| Compound | Space group | Case | Functional | Theoretical direct band gap [eV] | experiment |
|---|---|---|---|---|---|
| trigonal ordered GaP0.5As0.5 | #156 | (11-20) slab, slab thickness = 7.8 Å | GGA-PBEsol | 1.741 | GaP0.5As0.5 (alloy, F-43m): smallest direct gap 2.04 eV (polycrystal, 1e+17 carriers per cm³, 300 K, electroreflectance) |
| delafossite copper(I) gallium oxide | #166 | (11-20) slab, slab thickness = 8.9 Å | B3LYP+D3(BJ) | 2.480 | bulk CuGaO2 (Pna21): band gap 1.47 eV (powder, diffuse reflectance absorption edge) |
| magnesia | - | (001) slab, approximately 8 Å thick | HSE06@PBE | 5.147 | - |
| rhombohedral Pt3 S5 Se1 | #146 | 2D form, 1-layer | DFT-LDA | 1.760 | - |